First-principles data

At the DFT (r2SCAN) level, triclinic KMo4S8 (#2) shows a shear elastic modulus of 21 GPa and a Young's modulus (Y) of 53 GPa.

At the hybrid DFT (HSE06) level, orthorhombic CaMn2O6Sr (#31) shows a cell volume per atom of 10.5 Å³/atom.

According to DFT (r2SCAN), orthorhombic Sc2Se (#62) has a ΔE_f of -1.14 eV per atom.

At the DFT (r2SCAN) level, CdGa32Al3N36 (P3m1) (remark: the magnetic order is undecided) shows a magnetic moment per atom of 0.01 μB per atom.

According to DFT (r2SCAN), a (001)-oriented triclinic Ag20Ge10OS20 surface (#2) has a surface energy of 0.38 J m⁻².

According to DFT (r2SCAN), cubic MnPoRh (#216) has a mass density of 9.71 g/cm^3, an energy relative to competing phases of 101 meV/atom, a cohesive energy E_c of 3.86 eV per atom and a Fermi-level density of states of 0.39 per eV per atom.

At the PBEsol ΔSCF, scaled to measurement level, monoclinic GdI4Na (#10) shows an estimated lowest 4f→5d absorption energy of Ce³⁺ of 3.09 eV.

At the DFT (r2SCAN) level, AcAl3 (P63/mmc) shows a shear elastic modulus of 38 GPa and a Young's modulus (Y) of 95 GPa.